{"compound": "monoclinic F2H4P2Sn", "space_group": "C2/m, #12", "method": "DD-PBE0", "calculated lowest direct band-gap energy E_dir [eV]": 3.052}
{"compound": "monoclinic C4Cs2KPt2Rb", "space_group": "Cm, #8", "system": "-3% equibiaxial strain in (010), other strain components zero", "method": "SCAN0", "calculated lowest direct band-gap energy E_dir [eV]": 2.390}
{"compound": "tetragonal ordered ZnSe0.25Te0.75", "space_group": "P-4m2, #115", "method": "PBEsol+D3", "calculated lowest direct band-gap energy E_dir [eV]": 0.991}
{"compound": "hexagonal AlCaOP", "space_group": "P63mc, #186", "method": "N12-SX", "calculated lowest direct band-gap energy E_dir [eV]": 4.063}
{"compound": "rhombohedral AlB3GaN5", "space_group": "R3m, #160", "system": "(0001) in-plane biaxial strain of +0.75%", "method": "GGA-PBEsol", "calculated lowest direct band-gap energy E_dir [eV]": 3.428}
{"compound": "tetragonal BeSb2Sn", "space_group": "I-42d, #122", "method": "sX-LDA", "calculated lowest direct band-gap energy E_dir [eV]": 0.593}
{"compound": "MgCdSe2", "space_group": "R3m", "system": "-3.6% uniaxial strain along [0001]", "method": "GLLB-SC", "calculated lowest direct band-gap energy E_dir [eV]": 2.560}
{"compound": "tetragonal Au2BaO4", "space_group": "I41/a, #88", "system": "-1.2% uniaxial deformation along [001]", "method": "PBE0", "calculated lowest direct band-gap energy E_dir [eV]": 3.932}
{"compound": "rhombohedral BaO6Se2Sr", "space_group": "R-3, #148", "system": "+1% uniaxial deformation along [1-100]", "method": "HSE", "calculated lowest direct band-gap energy E_dir [eV]": 5.940}
{"compound": "monoclinic Br5CsLi3Rb", "space_group": "Cm, #8", "method": "GW (G₀W₀@r2SCAN)", "calculated lowest direct band-gap energy E_dir [eV]": 6.928}
{"compound": "KMgCuS2", "space_group": "P2/c", "system": "+3% shear strain between [001] and [010]", "method": "DD-RSH-CAM", "calculated lowest direct band-gap energy E_dir [eV]": 4.925}
{"compound": "hexagonal CaHIO", "space_group": "P63mc, #186", "system": "1.5 GPa", "method": "LDA", "calculated lowest direct band-gap energy E_dir [eV]": 3.173}
{"compound": "NaTl2InBr4", "space_group": "P2/m", "method": "HSE", "calculated lowest direct band-gap energy E_dir [eV]": 2.149}
{"compound": "chalcopyrite MgSiAs2", "space_group": "I-42d", "measured": "optical gap = 1.83 eV (at an unstated temperature)", "method": "TASK", "calculated lowest direct band-gap energy E_dir [eV]": 2.135}
{"compound": "trigonal Al3As6GaIn2", "space_group": "P31m, #157", "method": "evGW0@PBEsol", "calculated lowest direct band-gap energy E_dir [eV]": 1.537}
{"compound": "rhombohedral ordered Cd0.2Zn0.8S", "space_group": "R3m, #160", "system": "+1.8% shear, axes [0001] and [11-20]", "measured": "Cd0.2Zn0.8S (alloy, F-43m): band gap = 3.25 eV (film, 190 nm, optical absorption)", "method": "HSE", "calculated lowest direct band-gap energy E_dir [eV]": 2.702, "energy difference ΔE with respect to the unstrained lattice [meV per atom]": 0.533, "shear stress τ [GPa]": 0.451}